First-principles data

## Ta3NbN4O4 (Cm), +2% biaxial strain in the (001) plane
DFT-r2SCAN results
theoretical energy band gap: 2.39 eV

## HfO₆Sr₂Zr (P4/mmm, no. 123), P = 10 GPa
TPSS results
theoretical energy band gap: 3.86 eV

## BCT-zinc oxide, biaxially strained by +2% in the (001) plane
DFT-PBEsol results
theoretical energy band gap: 0.60 eV
observed: unstrained ZnO (P63mc): band gap 3.4 eV (298 K)

## Ge₂SSe₃Sn₂ (Pm, no. 6), P = 1 GPa
PBEsol0 results
theoretical energy band gap: 1.50 eV

## tungsten dioxide (P6₃/mmc, no. 194)
DFT-HSE06 results
theoretical energy band gap: 1.50 eV

## rocksalt lanthanum monosulfide (Fm-3m, no. 225), P = 1 GPa
DFT-PBE results
theoretical energy band gap: 0.00 eV
observed: LaS (Fm-3m) at ambient pressure: band gap 0 eV (a metal, no gap)

## Al₃AsSb₂ (P3m1, no. 156)
DFT-HSE06 results
theoretical energy band gap: 1.02 eV

## Co₂RuTa (P4/mmm, no. 123), [110], [001] shear strain component = +1.8%
DFT-PBEsol results
theoretical energy band gap: 0.00 eV